Calculated properties

Formula  Space group  Case  Functional  Remark  Result  measured
Ta4Pd  Fmmm, No. 69  -  HSE06  doubtful: it includes the strain energy of another functional's geometry  formation energy -0.16 eV per atom  -
CsCl-type H4NF  -  -  HSE06  -  volume 5.9 Å³ per atom  H4NF (P63mc): volume = 10.17 Å³/atom (diffraction)
In2AlAsSb2  I-4m2, No. 119  -  PBEsol  -  volume 30.6 Å³ per atom  -
MoWO6  P4mm, No. 99  vanadium replacing W, 1 in 4  WC  doubtful: it includes the strain energy of another functional's geometry  substitution energy 1.94 eV  -
Ti2CoGa3  P6_3/mmc, No. 194  (10-10) surface, 4.3 Å film  r2SCAN  -  mean distance to the nearest neighbour 2.528 Å; distance between the film's outermost nuclei 3.148 Å; shortest distance between two atoms 2.486 Å  -
Pt3TeS2Se3  P3m1, No. 156  Pt_Se^0 defect (site 2 of 3), 36-atom cell, from the pure elements  optB88-vdW  doubtful: it includes the strain energy of another functional's geometry  formation energy 0.95 eV  -
MgSiPAs  -  film, in (010) orientation,, about 8 Å thick ({110} on the underlying tetragonal axes), with Bi for the outermost As  mBEEF  -  ionization potential 5.20 eV  -
Mg2Au  Pnma  neutral Mg interstitial, 24-atom cell, Mg-rich  MACE-MPA-0 (machine-learned potential)  doubtful: the cell, or its vacuum, may be too small for this result  formation energy 1.49 eV  -